DFT results

Q: What does MACE-MPA-0 (machine-learned potential) give for In6NPAs4 (Pm) (remark: without LO-TO splitting)?
A: The top zone-centre optical mode is 448 cm^-1.

Measurements on Si3N4 (amorphous) find an electron mass of 0.5 m_e (film, approximate value).
Q: What does LDA give for beta-Si3N4 (P63/m) (-1.6% uniaxial strain along [0001]) (remark: doubtful)?
A: The me* is 0.77 m_0.

Q: What does SOGGA give for Sc6AsN5 (P31m)?
A: The theoretical min. direct gap is 1.740 eV.

Task: estimate the PBEsol result for AgGaSe2O8 (C2/m) (+2.4% uniaxial strain along [001]) (remark: doubtful).
Answer: hole eff. mass (directional harmonic avg.) 3.322 m_0

Task: estimate the r²SCAN+D3(BJ)-ATM result for C4H8N2O2Se (P-1) (at 1.5 GPa) (remark: doubtful).
Answer: me* 3.68 m_0

Q: What does r²SCAN+SOC give for HgCu8 (I4/mmm)?
A: The E_f is 0.0 eV per atom.

Q: What does TASK give for WMo2S2Se2Te2 (P3m1) (-3% biaxial strain in the (0001) plane) (remark: doubtful: the gap is so narrow that the bands may be crossed or inverted)?
A: The theoretical band gap is 0.0 eV.

Q: What does PET-OMat-S (machine-learned potential) give for FeCo9Ni2 (P3m1)?
A: The volume is 11 Å3/atom.

Q: What does EAM (force field) give for Ta5Ni (Cmmm)?
A: The shear modulus (VRH average) is 46.76 GPa, the Hill-averaged Young's modulus is 127.9 GPa, the energy difference ΔE with respect to the P4/mmm phase is 23.62 meV atom⁻¹, the Poisson's ratio (Voigt–Reuss–Hill average) is 0.368, the longitudinal wave velocity of the polycrystalline aggregate is 3.757 km/s and the S-wave velocity of the polycrystalline material is 1.719 km/s.

Task: estimate the HISS result for NbCo3Si4 (R3).
Answer: volume 12 Å3/atom

Task: estimate the PBEsol result for SrMn2N3 (Cmcm) (-1.5% biaxial strain in the (010) plane).
Answer: DOS within ~0.4 eV of EF 0.596 states/eV per atom, energy relative to the unstrained structure 4.962 meV atom⁻¹ and average in-plane stress (tensile positive) -3.328 GPa

Experimentally, unstrained AgGaS2 (chalcopyrite, I-42d) has a band gap of 2.76 eV.
Q: What does evGW0@r²SCAN give for AgGaS2 (R-3m) (+1.5% shear strain between [11-20] and [1-100])?
A: The theoretical band gap is 1.8 eV.

Q: What does rev-vdW-DF2 give for Li2MoTe4 (I-42m) (remark: without LO-TO splitting)?
A: The top zone-centre optical mode is 370 cm^-1.

Experiment gives FePt (P4/mmm) an ordered moment of 2.8 μB (for Fe, by neutron diffraction, on a bulk sample).
Q: What does PBEsol give for L10 FePt (+1.5% shear strain between [110] and [001])?
A: The DOS within ~0.2 eV of EF is 0.636 states/eV per atom, the Fermi-surface average of vF is 5.076 10⁵ m/s, the spin polarization P close to the Fermi level is -36.31 %, the maximum spin magnetic moment on a single atom is 2.819 μB, the energy relative to the unstrained structure is 1.135 meV atom⁻¹ and the shear stress σs is 1.930 GPa.

Task: estimate the PET-OMat-S (machine-learned potential) result for PdCuSn4 (P4/mmm) (-0.75% uniaxial strain along [001]).
Answer: volume 23 Å3/atom

Task: estimate the r²SCAN+rVV10 result for Ge5Si8C (R3m) (-3% biaxial strain in the (0001) plane, other dimensions held).
Answer: DOS within ~0.4 eV of EF 0.078 states/eV per atom